| Crystal | Space group | Case | Method | Remark | Highest zone-center phonon [cm-1] | observed |
|---|---|---|---|---|---|---|
| CrB3 | R-3m | - | HSE06 | without LO-TO splitting | 1028 | - |
| rhombohedral SrNi₄O₈ | R-3m | - | r²SCAN | without LO-TO splitting | 640 | - |
| La2PdCu | P4/mmm | - | PET-OMat-S (machine-learned potential) | without LO-TO splitting | 109 | - |
| L12 PtAu₃ | Pm-3m | - | EAM (force field) | without LO-TO splitting | 131 | - |
| alpha-elemental bismuth | - | under biaxial strain of -0.8% in the (11-20) plane | PBEsol | without LO-TO splitting | 97 | unstrained Bi (rhombohedral (A7), R-3m): highest zone-centre phonon = 98 cm⁻¹ (Raman) |
| hexagonal zirconium(II) oxide | P-62m | uniaxial [1-100] strain of +1.6%, laterally clamped | r²SCAN | without LO-TO splitting | 511 | - |
| tetragonal Cs₂SrF₄ | I4/mmm | - | PET-MAD-S 1.6 (machine-learned potential) | without LO-TO splitting | 369 | - |
| trigonal Ba₂SrAs₂ | P-3m1 | +1.5% (0001) biaxial strain, out-of-plane dimension fixed | LDA | without LO-TO splitting | 140 | - |